First-principles data

Q: What does MACE-MPA-0 (machine-learned potential) give for monoclinic CuMn₂Se₄ (space group C2/m)?
A: The G_H is 13.15 GPa, the aggregate Young's modulus Y (VRH) is 36.18 GPa, the Poisson's ratio ν_H in the Hill approximation is 0.376, the longitudinal sound speed in the polycrystalline material is 3.350 km s⁻¹, the transverse elastic wave velocity in the polycrystal is 1.494 km s⁻¹ and the elastic Debye temperature θ_D is 185.8 K.

Q: What does r2SCAN give for cubic CaPbGe₂O₆ (space group Fm-3m)?
A: The G_H is 128.5 GPa, the aggregate Young's modulus Y (VRH) is 317.5 GPa, the c11 is 329.6 GPa, the c12 is 135.1 GPa and the c44 is 154.9 GPa.

Q: What does EAM (force field) give for tetragonal Co₃Pt₂Pd₂Ni (space group P-4m2)?
A: The G_H is 62.80 GPa, the aggregate Young's modulus Y (VRH) is 171.9 GPa, the c11 is 280.4 GPa, the c12 is 186.5 GPa, the c13 is 196.8 GPa and the c33 is 241.8 GPa.

Q: What does PET-OMat-S (machine-learned potential) give for cubic Rh₇Cd (space group Fm-3m)?
A: The G_H is 110.2 GPa, the aggregate Young's modulus Y (VRH) is 281.2 GPa, the c11 is 308.2 GPa, the c12 is 160.0 GPa, the c44 is 143.8 GPa and the Poisson's ratio ν_H in the Hill approximation is 0.276.

Task: estimate the rVV10 result for monoclinic C₁₀Cl₄N₄S₄ (space group P2₁/c).
Answer: G_H 5.58 GPa, aggregate Young's modulus Y (VRH) 14.79 GPa and Poisson's ratio ν_H in the Hill approximation 0.327

Q: What does PBEsol give for trigonal FrKNaSb (space group P-3m1) (at the lattice parameters of FrRbNaSb)?
A: The G_H is 6.06 GPa, the aggregate Young's modulus Y (VRH) is 14.63 GPa, the c11 is 24.35 GPa, the c12 is 7.10 GPa and the c13 is 5.86 GPa.

Q: What does r2SCAN give for orthorhombic ordered Ga₀.₇₅Al₀.₂₅P₀.₇₅As₀.₂₅ (space group Pmm2)?
A: The G_H is 54.20 GPa, the aggregate Young's modulus Y (VRH) is 134.2 GPa, the Poisson's ratio ν_H in the Hill approximation is 0.238, the Vickers hardness (empirical model) is 8.184 GPa and the longitudinal sound speed in the polycrystalline material is 6.267 km s⁻¹.

Task: estimate the PET-OMat-S (machine-learned potential) result for trigonal Ta₄Cr₂C₃ (space group P3m1).
Answer: G_H 108.2 GPa, aggregate Young's modulus Y (VRH) 280.0 GPa, c11 420.2 GPa, c12 128.6 GPa, c13 130.4 GPa and c33 420.3 GPa

Task: estimate the BEEF-vdW result for cubic Be₄FeGe (space group F-43m) (at the lattice parameters of Be₄FeSi).
Answer: G_H 115.4 GPa, aggregate Young's modulus Y (VRH) 289.2 GPa, c11 412.1 GPa, c12 87.21 GPa, c44 91.50 GPa and Poisson's ratio ν_H in the Hill approximation 0.254

Q: What does SevenNet-0 (machine-learned potential) give for orthorhombic V₃Pt₅ (space group Cmmm)?
A: The G_H is 59.54 GPa, the aggregate Young's modulus Y (VRH) is 165.3 GPa, the ω_max(Γ) of the simulation cell is 210.6 cm⁻¹, the Poisson's ratio ν_H in the Hill approximation is 0.388, the longitudinal sound speed in the polycrystalline material is 4.510 km s⁻¹ and the transverse elastic wave velocity in the polycrystal is 1.930 km s⁻¹.

Task: estimate the MACE-MPA-0 (machine-learned potential) result for rhombohedral Ba₄SbO₆ (space group R-3c).
Answer: G_H 30.63 GPa, aggregate Young's modulus Y (VRH) 79.32 GPa, c11 104.7 GPa, c12 46.68 GPa, c13 33.04 GPa and c33 147.9 GPa

Q: What does MACE-MPA-0 (machine-learned potential) give for orthorhombic InAl₂B₂BiSb₄ (space group Imm2)?
A: The G_H is 18.72 GPa, the aggregate Young's modulus Y (VRH) is 50.32 GPa, the Poisson's ratio ν_H in the Hill approximation is 0.344, the longitudinal sound speed in the polycrystalline material is 3.720 km s⁻¹, the transverse elastic wave velocity in the polycrystal is 1.814 km s⁻¹ and the elastic Debye temperature θ_D is 205.2 K.

Q: What does PET-OMat-S (machine-learned potential) give for tetragonal VMo₇ (space group P4/mmm)?
A: The G_H is 105.0 GPa, the aggregate Young's modulus Y (VRH) is 275.2 GPa, the c11 is 376.1 GPa, the c12 is 201.1 GPa, the c13 is 150.1 GPa and the c33 is 428.9 GPa.

Task: estimate the MACE-MPA-0 (machine-learned potential) result for monoclinic Pt₂AlSi (space group P2₁/m).
Answer: G_H 63.96 GPa, aggregate Young's modulus Y (VRH) 170.0 GPa, Poisson's ratio ν_H in the Hill approximation 0.329, longitudinal sound speed in the polycrystalline material 4.596 km s⁻¹, transverse elastic wave velocity in the polycrystal 2.321 km s⁻¹ and elastic Debye temperature θ_D 310.3 K

Task: estimate the MACE-MPA-0 (machine-learned potential) result for orthorhombic Y₂Ni₂Si (space group Immm).
Answer: G_H 39.15 GPa, aggregate Young's modulus Y (VRH) 103.2 GPa, Poisson's ratio ν_H in the Hill approximation 0.318, longitudinal sound speed in the polycrystalline material 4.959 km s⁻¹, transverse elastic wave velocity in the polycrystal 2.564 km s⁻¹ and elastic Debye temperature θ_D 325.9 K

Task: estimate the EAM (force field) result for rhombohedral Pt₃Cu₂ (space group R-3m).
Answer: G_H 54.27 GPa, aggregate Young's modulus Y (VRH) 148.2 GPa, c11 283.6 GPa, c12 155.4 GPa, c13 128.6 GPa and c33 260.0 GPa

Q: What does SevenNet-l3i5 (machine-learned potential) give for RbSr2BiO5 (space group Immm)?
A: The G_H is 39.09 GPa, the aggregate Young's modulus Y (VRH) is 99.56 GPa, the Poisson's ratio ν_H in the Hill approximation is 0.274, the longitudinal sound speed in the polycrystalline material is 4.714 km s⁻¹, the transverse elastic wave velocity in the polycrystal is 2.632 km s⁻¹ and the elastic Debye temperature θ_D is 333.1 K.

Task: estimate the PBEsol result for rhombohedral Be₂Zn₅S₇ (space group R3m).
Answer: G_H 38.73 GPa, aggregate Young's modulus Y (VRH) 100.5 GPa, c11 132.9 GPa, c12 58.97 GPa and c13 47.61 GPa

Q: What does PET-OMat-S (machine-learned potential) give for monoclinic LaYFe₂CGe₂ (space group Cm)?
A: The G_H is 55.12 GPa, the aggregate Young's modulus Y (VRH) is 139.0 GPa, the Poisson's ratio ν_H in the Hill approximation is 0.261, the longitudinal sound speed in the polycrystalline material is 4.996 km s⁻¹, the transverse elastic wave velocity in the polycrystal is 2.843 km s⁻¹ and the elastic Debye temperature θ_D is 363.9 K.

Task: estimate the PET-OMat-S (machine-learned potential) result for trigonal Co₅Cu₄Ge₂Sb (space group P3m1).
Answer: G_H 24.92 GPa, aggregate Young's modulus Y (VRH) 70.65 GPa, c11 225.9 GPa, c12 124.2 GPa, c13 93.64 GPa and c33 211.8 GPa

Task: estimate the SevenNet-0 (machine-learned potential) result for trigonal Ba₂CaS₃ (space group P-3m1).
Answer: G_H 22.63 GPa, aggregate Young's modulus Y (VRH) 58.07 GPa, c11 76.18 GPa, c12 31.08 GPa, c13 33.53 GPa and c33 56.35 GPa

Q: What does MACE-MPA-0 (machine-learned potential) give for cubic Fe₃As (space group Pm-3m)?
A: The G_H is 37.33 GPa, the aggregate Young's modulus Y (VRH) is 101.9 GPa, the c11 is 141.0 GPa, the c12 is 117.3 GPa, the c44 is 76.46 GPa and the Poisson's ratio ν_H in the Hill approximation is 0.364.

Task: estimate the PET-MAD-S 1.6 (machine-learned potential) result for beta-tungsten carbide.
Answer: G_H 125.2 GPa, aggregate Young's modulus Y (VRH) 334.1 GPa, energy relative to the WC-type phase 490.9 meV/atom, Poisson's ratio ν_H in the Hill approximation 0.335, longitudinal sound speed in the polycrystalline material 5.664 km s⁻¹ and transverse elastic wave velocity in the polycrystal 2.821 km s⁻¹
As measured, WC (P-6m2) has a shear modulus of 265 GPa, a Young's modulus of 703 GPa (298 K), a Poisson's ratio of 0.21 (ceramic, typical value), a longitudinal speed of sound of 7.18 km/s (ceramic, 98.5% dense, sound velocity measurement) and a transverse speed of sound of 4.4 km/s (ceramic, 98.5% dense, sound velocity measurement).

Task: estimate the MACE-MPA-0 (machine-learned potential) result for orthorhombic BaFePdP₂ (space group F222) (at the lattice parameters of BaFeNiP₂).
Answer: G_H 43.22 GPa, aggregate Young's modulus Y (VRH) 113.6 GPa, Poisson's ratio ν_H in the Hill approximation 0.314, longitudinal sound speed in the polycrystalline material 4.933 km s⁻¹, transverse elastic wave velocity in the polycrystal 2.567 km s⁻¹ and elastic Debye temperature θ_D 324.5 K